{"formula": "LaGa", "sg": "C2/c, No. 15", "case": "Pb_Ga defect, 1 in every 14 substituted", "xc": "r²SCAN", "substitutional energy [eV]": -0.12}
{"formula": "IrPdCuGa", "sg": "F-43m", "case": "neutral Ga vacancy, 32-atom cell", "xc": "r2SCAN+D3(BJ)", "D(E) averaged from about 0.4 eV below to about 0.4 eV above EF [states/eV per atom]": 0.591}
{"formula": "AgP2F12", "sg": "P-1, No. 2", "xc": "rVV10", "remark": "doubtful: the average over energy may be far from the value at the Fermi level itself, and can even change the other way", "D(E) averaged from about 0.4 eV below to about 0.4 eV above EF [states/eV per atom]": 0.222}
{"formula": "Hf2Zn2Ga", "sg": "Cmmm, No. 65", "xc": "r2SCAN+rVV10", "D(E) averaged from about 0.2 eV below to about 0.2 eV above EF [states/eV per atom]": 0.410}
{"formula": "ordered Sn0.25Ge0.125Si0.625", "sg": "P3m1, No. 156", "case": "Sb_Ge defect (site 2 of 2), 1 in every 6 substituted", "xc": "DFT-LDA", "remark": "doubtful: it includes the strain energy of another functional's geometry", "substitutional energy [eV]": 0.70}
{"formula": "Au7Ag3Sn2", "sg": "P2/m", "case": "Bi substituting for Sn, 1 in 4", "xc": "OFR2", "D(E) averaged from about 0.4 eV below to about 0.4 eV above EF [states/eV per atom]": 0.362}
{"formula": "K2MgZrS4", "sg": "P2/m, No. 10", "xc": "GGA-PBEsol", "hole conductivity effective mass (directional harmonic mean) [m_0]": 0.631, "shear modulus (VRH average) [GPa]": 29.96, "aggregate Young's modulus Y (VRH) [GPa]": 74.93, "isotropic Poisson ratio (VRH)": 0.251, "vL (polycrystal) [km s⁻¹]": 5.506, "transverse elastic wave velocity in the polycrystal [km s⁻¹]": 3.176}
{"formula": "(100)-oriented InAlO3 surface", "sg": "Pnma, No. 62", "case": "slab thickness = 10.5 Å", "xc": "r²SCAN", "electron affinity [eV]": 4.62}
{"formula": "MgCdHg2Se4", "sg": "P4mm, No. 99", "xc": "GGA-PBEsol", "D(E) averaged from about 0.4 eV below to about 0.4 eV above EF [states/eV per atom]": 0.351}
{"formula": "Ba3Mg4Zn2Sb6", "sg": "P31m, No. 157", "xc": "GGA-PBEsol", "formation energy [eV atom⁻¹]": -0.67}
{"formula": "(001)-oriented B1 KBr surface", "case": "slab thickness = 16.4 Å", "xc": "GW (G0W0@r2SCAN)", "remark": "doubtful", "calculated E_gap [eV]": 7.42, "experiment": "bulk KBr (Fm-3m): band gap 7.4 eV"}
{"formula": "MgZnGeO4", "sg": "Imma", "xc": "rigid-ion Morse (force field)", "transverse elastic wave velocity in the polycrystal [km s⁻¹]": 4.089, "θD from elastic constants [K]": 625.8}
{"formula": "SrZnOTe", "sg": "P63mc, No. 186", "case": "neutral V_Sr defect, 32-atom supercell, referenced to the pure elements", "xc": "GGA-PBEsol", "defect formation energy [eV]": 6.76}
{"formula": "ordered Hg0.75Zn0.25Te", "sg": "R3m, No. 160", "xc": "r²SCAN", "atomic volume [Å³ per atom]": 33.7}
{"formula": "Ru7Rh5", "sg": "P-6m2, No. 187", "case": "Ag_Rh defect (next to 12 Rh), 20% Ag doping", "xc": "r²SCAN", "D(E) averaged from about 0.4 eV below to about 0.4 eV above EF [states/eV per atom]": 0.966}
{"formula": "(11-20)-oriented InAlAsSb surface", "sg": "R3m, No. 160", "case": "slab thickness = 10.8 Å", "xc": "HISS", "E_vac − E_VBM [eV]": 5.37}
{"formula": "MoPt5", "sg": "P-62m, No. 189", "xc": "MEAM (force field)", "C44 [GPa]": 61.40, "isotropic Poisson ratio (VRH)": 0.381, "vL (polycrystal) [km s⁻¹]": 4.294, "transverse elastic wave velocity in the polycrystal [km s⁻¹]": 1.884, "θD from elastic constants [K]": 257.1}
{"formula": "RbAuS2", "sg": "P4/mbm", "case": "(101) surface, 14.5 Å film", "xc": "rev-vdW-DF2", "remark": "doubtful: it includes the strain energy of another functional's geometry", "γ_surf [J/m2]": 0.69}
{"formula": "GeSiN2O", "sg": "Cc, No. 9", "case": "Ga_Si defect, 25% Ga doping", "xc": "r²SCAN", "optical reflectivity at a wavelength of 589 nm [%]": 7.777, "refractive index at a wavelength of 589 nm": 1.764, "Im(ñ) at 589 nm": 0.106, "refractive index at a wavelength of 193 nm": 2.345, "Im(ñ) at 193 nm": 0.467}
{"formula": "TaIr", "sg": "Pmma, No. 51", "case": "Nb_Ta defect (site 2 of 2), 4.17% Nb doping", "xc": "r²SCAN", "remark": "doubtful: the cells may differ in a second way, such as a distortion that only some of them made, so their differences needn't come from the stated change", "D(E) averaged from about 0.4 eV below to about 0.4 eV above EF [states/eV per atom]": 0.609}
{"formula": "(010)-oriented Ge2Si5C surface", "sg": "Cm, No. 8", "case": "slab thickness = 9.2 Å", "xc": "HSE", "calculated minimum direct energy gap [eV]": 0.611}
{"formula": "Ti3Mn4Cr", "sg": "Im-3m, No. 229", "xc": "PBEsol+SOC", "remark": "doubtful", "D(E) averaged from about 0.4 eV below to about 0.4 eV above EF [states/eV per atom]": 0.817, "maximum atom-resolved spin moment [μB]": 0.574, "largest absolute orbital contribution to an atom's magnetic moment [μB]": 0.008}
{"formula": "Ag5BiTe6", "sg": "C2/m", "case": "(010) surface, 6.2 Å film", "xc": "MACE-MPA-0 (machine-learned potential)", "γ_surf [J/m2]": 0.34}
{"formula": "KYSiSe4", "sg": "P21, No. 4", "xc": "HSE", "calculated E_gap [eV]": 3.25}